Pb$_{3}$O$_{4}$ in P4$_{2}$/mbc, No. 135, -2% uniaxial strain along [100] by GGA-PBE → calculated smallest direct gap 1.191 eV
InGaO$_{3}$ in I4/mcm, No. 140, at 12 GPa by GGA-PBEsol → calculated smallest direct gap 0.574 eV; vs measured: InGaO3 (β-Ga2O3 type, C2/m) at ambient pressure: band gap 3.3 eV (approximate)
GaAl$_{2}$N$_{3}$ in Cm, No. 8, +1.5% biaxial strain in the (010) plane, other dimensions held by HSE06@PBE → calculated smallest direct gap 4.455 eV; vs measured: GaAl2N3 (alloy, P63mc): band gap 4.87 eV (film, optical transmittance and reflectance)
Ga2AlP3 in P3m1, +1% uniaxial strain along [0001] by SCAN → calculated smallest direct gap 2.393 eV
YSc$_{2}$InN$_{4}$ in R$\bar{3}$m, No. 166 by HSE → calculated smallest direct gap 2.680 eV
InAlN$_{2}$ in P3m1, No. 156, at 5 GPa by HSE06@PBE → calculated smallest direct gap 2.155 eV; vs measured: Al0.5In0.5N (alloy, wurtzite, P63mc): optical gap 2.56 eV (film, sputtered on sapphire, degenerate n-type 10^20-10^21 cm-3, Burstein-Moss shifted)
stannite Cu2HgGeS4 in I-42m, +1.5% biaxial strain in the (001) plane by HSE03 → calculated smallest direct gap 0.766 eV; vs measured: unstrained Cu2HgGeS4 (high-temperature orthorhombic, Pmn21): band gap 1.6 eV
zincblende ZnS, -0.75% uniaxial strain along [111] by MS2 → calculated smallest direct gap 2.474 eV; vs measured: unstrained ZnS (sphalerite, F-43m): band gap 3.6 eV
Ba3NAs in Pm-3m, +1% uniaxial strain along [111] by r²SCAN → calculated smallest direct gap 0.227 eV
SrHfO$_{3}$ in Pm$\bar{3}$m, No. 221, on the lattice of SrRuO3 by WC → calculated smallest direct gap 3.879 eV; vs measured: SrHfO3 (Pnma): band gap 6.1 eV (film, spectroscopic ellipsometry)
wurtzite MgTe, +0.5% biaxial strain in the (0001) plane by HSE → calculated smallest direct gap 3.076 eV; vs measured: unstrained MgTe (β, wurtzite, P63mc): band gap 3.49 eV (direct)
Ga4PAs3 in Pc, +3% biaxial strain in the (010) plane by PBE0 → calculated smallest direct gap 1.795 eV; vs measured: Ga4PAs3 (alloy, F-43m): band gap 1.72 eV (film, photoluminescence)
BaSrHf2O6 in P4/mmm by HSE06@PBE → calculated smallest direct gap 5.707 eV
In$_{4}$AlP$_{2}$Sb$_{3}$ in Imm2, No. 44, +0.5% biaxial strain in the (001) plane by PBE0 → calculated smallest direct gap 1.190 eV
RbCdF3 in Pm-3m, on the lattice of RbZnF3 by r2SCAN+D4 → calculated smallest direct gap 7.364 eV
GeSiO$_{4}$ in F$\bar{4}$3m, No. 216 by r²SCAN (remark: doubtful) → calculated smallest direct gap 5.065 eV